Calculated properties

With rigid-ion Morse (force field), we obtain for Sr2ZrTiO6 (No. 25) (remark: doubtful) a mean atomic volume of 13.3 A^3/atom.
Calculations on Ga3Al2N5 (I-4m2) with DFT-PBE yield a static relative permittivity of 9.9.
Calculations on a sheet of BiSbSeTe2 (+4.5% uniaxial strain in its plane, at right angles to a shortest lattice vector) with DFT (r2SCAN) yield an in-plane transverse strain of -0.857 %.
Calculations on Ge8S2Se5Te (No. 6) with rev-vdW-DF2 yield a unit-cell edge length a of 8.797 Å, a lattice parameter b of 3.884 Å, a lattice constant c of 10.99 Å, a ρ of 5.162 g/cm^3, an average nearest-neighbor distance of 2.553 Å and a β (conventional cell) of 90.45 °.
Calculations on HgZn3Se2Te2 (No. 156) ((0001) in-plane biaxial strain of +3%, no out-of-plane cell relaxation) with PET-OMAD-S (machine-learned potential) yield an energy relative to the unstrained structure of 15.09 meV per atom and an average in-plane stress (tensile positive) of 2.841 GPa.
With DFT-PBE, we obtain for ordered SnSe0.75S0.25 (No. 221) ((111) biaxial strain, ε = +3.6%) a unit-cell edge length a of 6.084 Å, a ρ of 5.503 g/cm^3, an average nearest-neighbor distance of 3.042 Å, a shortest S–neighbor distance in the first coordination shell of 3.042 Å, a maximum distance from S to its first-shell neighbors of 3.042 Å and a strain perpendicular to the (111) plane of -3.424 %.
Calculations on wurtzite AlP with B3PW91 yield a calculated lowest direct bandgap of 3.737 eV. In the lab, AlP (zincblende, F-43m) shows a smallest direct gap of 3.63 eV (at zone centre, extrapolated to 0 K).
Calculations on cubic BaZrO3 (No. 221) (uniaxial strain ∥ [111]: -1.2%) with DFT-PBEsol yield a calculated bandgap energy of 3.03 eV. Experimentally, unstrained BaZrO3 (Pm-3m) has a band gap of 4.93 eV (powder, diffuse reflectance).
With SevenNet-0+D3(BJ) (machine-learned potential), we obtain for Na3Cl2F (No. 139) a heat of formation of -2.19 eV per atom.
With DFT-PBE, we obtain for PbSnSbBi (No. 160) (at 1.5 GPa) a N(E) within ~0.2 eV of E_F of 0.582 states/eV per atom.
Calculations on InAl2As2Bi (No. 156) with DFT (LDA) yield a bulk modulus of 54 GPa.
Calculations on dolomite-type SrB2SnO6 (R-3) (+2% biaxial strain in the (0001) plane) with PET-MAD-S 1.6 (machine-learned potential) yield a mean atomic volume of 12.1 A^3/atom. As measured, unstrained SrB2SnO6 (R-3) has a volume of 11.82 Å³/atom (diffraction).
With DFT-PBE, we obtain for IrPt7Ge2Si6 (No. 6) a N(E) within ~0.4 eV of E_F of 0.255 states/eV per atom.
With DFT-PBEsol, we obtain for Mn2FeCo (No. 71) ((001) biaxial strain, ε = +1.6%) (remark: doubtful) a N(E) within ~0.2 eV of E_F of 1.340 states/eV per atom, an average electron speed at the Fermi level of 2.302 10⁵ m/s, a maximum spin magnetic moment on a single atom of 2.126 Bohr magnetons and an energy relative to the unstrained structure of 6.842 meV per atom.
With DFT-PBE, we obtain for Na2In2GeS6 (No. 9) (uniaxial strain ∥ [100]: +0.75%) (remark: doubtful) a directionally averaged hole effective mass (harmonic mean) of 1.394 m0.
With LAK, we obtain for Mg4ZrSnO8 (P2/m) (remark: doubtful) a directionally averaged hole effective mass (harmonic mean) of 2.265 m0.